Calculated properties

GeSi₅ [C2/m] by PET-OMAD-S (machine-learned potential) => formation enthalpy 0.0 eV atom⁻¹
Pt₃Au₂Ag intermetallic [Amm2] by BLYP (remark: doubtful: it includes the strain energy of another functional's geometry) => formation enthalpy 0.1 eV atom⁻¹
W₄S₅SeTe₂ [Cm] by PET-OMat-S+D3(BJ) (machine-learned potential) => formation enthalpy -0.6 eV atom⁻¹
rutile GeO₂ by PBEsol+D3(BJ) (remark: doubtful: it includes the strain energy of another functional's geometry) => formation enthalpy -1.7 eV atom⁻¹ [experiment: formation enthalpy = -580 kJ/mol (tetragonal, 298 K)]
Ga₂Al₂CO₄ [Cc] by MACE-MPA-0 (machine-learned potential) => formation enthalpy -1.9 eV atom⁻¹
GeBiSbTe₄ [R3m], isolated sheet, 1L nanosheet by DFT-LDA => formation enthalpy -0.1 eV atom⁻¹
SnSSe [P3m1], isolated sheet, 1L nanosheet by PET-MAD-S 1.6 (machine-learned potential) (remark: doubtful: it includes the strain energy of another functional's geometry) => formation enthalpy -0.4 eV atom⁻¹
titanium cobalt germanide TiCo₆Ge₆ [P6/mmm] by r2SCAN meta-GGA (remark: doubtful: it includes the strain energy of another functional's geometry) => formation enthalpy -0.1 eV atom⁻¹
platinum gold tin germanide PtAuSn₆Ge₂ [P1] by DFT (PBE) (remark: doubtful: it includes the strain energy of another functional's geometry) => formation enthalpy -0.1 eV atom⁻¹
LiAg₂In₂ intermetallic [R3̄m] by DFT (PBE) => formation enthalpy -0.1 eV atom⁻¹
CrMoO6 [P4cc] by DFT (PBEsol) => formation enthalpy -1.8 eV atom⁻¹
lanthanum aluminum oxide LaAlO₃ [I4/mcm] by DFT (PBEsol) (remark: doubtful: it includes the strain energy of another functional's geometry) => formation enthalpy -3.4 eV atom⁻¹ [experiment: LaAlO3 (perovskite, R-3c): formation enthalpy = -1801.6 kJ/mol, or -3.7345 eV/atom (298 K)]
L12 AgAu3 [Pm-3m] by PET-MAD-S 1.6 (machine-learned potential) => formation enthalpy 0.0 eV atom⁻¹
In₃Sn intermetallic [Fm3̄m] by PBE+D3 => formation enthalpy 0.0 eV atom⁻¹
AlCu [P-6m2] by DFT (PBE) => formation enthalpy -0.1 eV atom⁻¹ [experiment: AlCu (C2/m): formation enthalpy = -9.8 kcal/mol (298 K)]
barium titanium niobium oxide Ba₂TiNbO₆ [P4/mmm] by DFT-LDA (remark: doubtful: it includes the strain energy of another functional's geometry) => formation enthalpy -3.4 eV atom⁻¹
PtZrS₂Se₂ [Pm], isolated sheet, 1L nanosheet by rev-vdW-DF2 => formation enthalpy -0.8 eV atom⁻¹
alpha-Ga₂O₃ by SCAN (remark: doubtful: it includes the strain energy of another functional's geometry) => formation enthalpy -2.1 eV atom⁻¹ [experiment: Ga2O3 (C2/m): formation enthalpy = -1089 kJ/mol (298 K, Kubaschewski thermochemical tables)]
scandium gallium aluminum nitride ScGaAl₂N₄ [Pm] by PET-OMat-S (machine-learned potential) => formation enthalpy -1.2 eV atom⁻¹
tantalum niobium phosphide TaNb₅P₆ [Imm2] by DFT (PBE) => formation enthalpy -1.0 eV atom⁻¹
MgSnPb3Se3Te2 [Cm] by SevenNet-0 (machine-learned potential) => formation enthalpy -0.6 eV atom⁻¹
ScGeBiTe₄ [R3m] by r²SCAN+rVV10 => formation enthalpy -0.6 eV atom⁻¹
SnSb2Se2Te2 [R3m] by rVV10 => formation enthalpy -0.2 eV atom⁻¹
NiAg₂Al₃ intermetallic [P4/mmm] by PET-OMat-S (machine-learned potential) => formation enthalpy -0.2 eV atom⁻¹